Computed values

Crystal; Space group; System; Functional; Remark; Conduction band minimum below the vacuum level [eV]; lab value
tungsten disulfide; -; neutral sulfur vacancy in a sheet, calculated in a cell of 36 atoms; DFT-LDA; -; 4.67; -
MgHgZnTe3; P3m1; (11-20) surface, 9.0 Å film; PBE+D3; -; 3.80; -
(001)-oriented alpha-cristobalite-like carbon dioxide surface; P41212; 5.6 Å thick film; HSE; -; 2.97; -
Sc2CSe; R-3m; (11-20) surface, 5.3 Å film; revPBE; -; 3.17; -
(100)-oriented orthorhombic HfMoO5 surface; Pmn21; 7.7 Å thick film; PBE0@PBE; -; 4.07; -
ferruccite (sodium tetrafluoroborate); -; (001)-oriented surface, 6.9 Å thick film; HSE06@PBE; -; 1.13; -
indium phosphide; -; (110) surface slab, ~8 Å thick, outermost In replaced by Y; GGA-PBEsol; -; 3.94; -
(110)-oriented sphalerite-type cadmium selenide surface; -; 8.6 Å thick film; DFT-LDA; -; 4.54; CdSe (hexagonal, P63mc): electron affinity 4.95 eV
Pb2SO; -; 2D slab; SCAN; -; 2.86; -
(10-10)-oriented trigonal SnGe surface; P-3m1; hydrogen-terminated film, 3.8 Å thick; GGA-PBE; -; 4.21; -
(110)-oriented tetragonal copper indium telluride surface; I-42d; 8.9 Å thick film; GGA-PBE; -; 4.03; -
monoclinic HfZrS4; P21/m; 2D slab, number of layers: 1; HSE06@PBE; -; 4.79; -
WMoSe2Te2; Pm; sheet, 3 layers; PBE0@PBE; doubtful; 3.28; -
Ca2NH; P-3m1; (11-20) surface, 7.0 Å film; GGA-PBE; -; 1.60; -
WSSe; R3m; sheet, 4 layers; WC; doubtful; 3.40; -
(010)-oriented monoclinic Sc3InN4 surface; C2/m; 6.4 Å thick film; GGA-PBEsol; -; 3.17; -
(001)-oriented diamond cubic silicon surface; -; hydrogen-terminated film, 16.3 Å thick; HSE06@PBE; -; 3.67; -
(100)-oriented tetragonal InAlP2 surface; P-4m2; 14.0 Å thick film; optB86b-vdW; -; 4.42; -
monoclinic Mo2SeS3; Cm; 2D slab, N = 2 layers; DFT-LDA; doubtful; 4.26; -
(110)-oriented zincblende gallium phosphide surface; -; 9.6 Å thick film; GGA-PBEsol; -; 4.46; electron affinity 3.74 eV ((110) face, photoemission ionisation energy less the band gap)
rhombohedral gallium telluride; R3m; 2D slab, N = 3 layers; HSE06@PBE; doubtful; 3.90; -
monoclinic Sn4SSe7; Pm; 2D slab, number of layers: 1; PBE+D3(BJ); doubtful; 5.24; -
stishovite (silica); P42/mnm; (001)-oriented surface, 4.0 Å thick film; GGA-PBEsol; -; 5.00; SiO2 (amorphous): electron affinity 0.9 eV (298 K)
(110)-oriented half-Heusler ZrCoBi surface; -; 8.8 Å thick film; SCAN; -; 3.85; -
magnesium oxide; -; (110) surface slab, ~14 Å thick, outermost Mg replaced by Zn; GGA-PBE; -; 4.43; -
(10-10)-oriented 4H-silicon carbide surface; -; hydrogen-terminated film, 5.3 Å thick; DFT-LDA; -; 2.18; -
titanium trichloride; -; 2D slab; SCAN; -; 5.08; -
(11-20)-oriented trigonal AlB2P2As surface; P3m1; 6.7 Å thick film; GGA-PBEsol; -; 4.76; -
(100)-oriented orthorhombic HZO surface; Pmmn; 3.5 Å thick film; GGA-PBE; -; 2.45; -
chalcopyrite CuInSe2; I-42d; (110) surface, 4.1 Å film; HSE; -; 3.70; CuInSe2 (chalcopyrite, I-42d): electron affinity 4.58 eV (300 K)
GaAl3N4; P3m1; (11-20) surface, 6.3 Å film; GGA-PBE; -; 3.39; -
SnSb2Te4; R-3m; sheet, 2 layers; rVV10; -; 4.55; -